Computed values

formula & symmetry & system & functional & remark & result & measured \\
\hline
SrMoF₆ & Fm-3m & - & DFT-r2SCAN & - & N(E) within ~0.4 eV of E_F 0.519 states/eV per atom; spin polarization around the Fermi energy 100 %; highest spin magnetic moment among all atomic sites 1.301 Bohr magnetons & - \\
Ta₄Ga₂C & Pbam & - & DFT-PBEsol & - & calculated band gap 0.00 eV & - \\
GdNbO4 & C2/c & (010) surface, 16.5 Å film & DFT-r2SCAN & - & surface energy per unit area 1.23 J/m² & - \\
CdZnSe2 & Pmn21 & neutral Cd vacancy, 32-atom cell & DD-r2SCANH & doubtful: the moment doesn't fit the electron count, so bands are partly filled on this k-mesh & calculated largest gap near E_F 1.623 eV; calculated energy gap between occupied and unoccupied states 0.000 eV; net spin magnetic moment per cell 1 Bohr magnetons; highest spin magnetic moment among all atomic sites 0.181 Bohr magnetons & undoped CdZnSe2 (alloy, F-43m): band gap = 2.1 eV (experimental value quoted from Adachi's 2009 compilation) \\
stannite-type Cu₂CdSiTe₄ & - & Cr replacing Cd, substituted fraction x = 1/4 & DFT-PBEsol & - & net spin magnetic moment per cell 4 Bohr magnetons; highest spin magnetic moment among all atomic sites 3.688 Bohr magnetons & - \\
ZnAlSbTe & R3m & (11-20) facet, 6.5 Å thick film & LAK & doubtful: it includes the strain energy of another functional's geometry & surface energy per unit area 0.51 J/m² & - \\
MnAg₃Se₄ & I-42m & (100) facet, 11.7 Å thick film & r2SCAN+rVV10 & - & net magnetization 0.27 Bohr magnetons per atom & - \\
CsZnBr3 & C2/m & (110) surface, 7.7 Å film & WC & doubtful: it includes the strain energy of another functional's geometry & surface energy per unit area 0.07 J/m² & - \\
ordered Ba₀.₅Ca₀.₅CuSi & P-3m1 & (11-20) facet, 6.1 Å thick film & DFT-r2SCAN & - & surface energy per unit area 0.98 J/m² & - \\
NiAs-type SnCu & P63/mmc & Au substituting for Cu, 1 in 16 & DFT-r2SCAN & - & N(E) within ~0.4 eV of E_F 0.288 states/eV per atom & - \\
Ba₃RuN₃ & P6₃/m & - & DFT (LDA) & doubtful: it includes the strain energy of another functional's geometry & formation enthalpy -0.95 eV atom⁻¹ & - \\
YBiO₄ & I4₁/amd & - & DFT-r2SCAN & - & mean atomic volume 15.6 A^3/atom & - \\